BaCaTi2O6 in P4/mmm, +2.25% shear strain between [110] and [001] by DFT (PBEsol) -> effective mass of electrons 0.55 m_0
ZrSiSe4 in P-4m2, at 2 GPa by DFT (PBEsol) -> a-axis length 4.384 Å, unit-cell edge length c 6.768 Å, theoretical density 5.556 g cm⁻³, average nearest-neighbor distance ⟨d_NN⟩ 2.527 Å, shortest center-to-vertex distance in the Se coordination polyhedron 2.497 Å, longest Se–neighbour distance in the first coordination sphere 2.557 Å
rhombohedral Sb2Te3 in R-3m, [11-20] axis strained uniaxially by +1.5% by hybrid DFT (HSE06) -> calculated band gap E_g 0.0 eV; vs experiment: unstrained Sb2Te3 (layered quintuple-layer structure, R-3m): band gap = 0.2 eV (scanning tunneling spectroscopy)
tetragonal AgLiO in P4/mmm, at 2.5 GPa by DFT (PBEsol) -> density of states within about 0.2 eV of the Fermi energy 0.097 states/eV per atom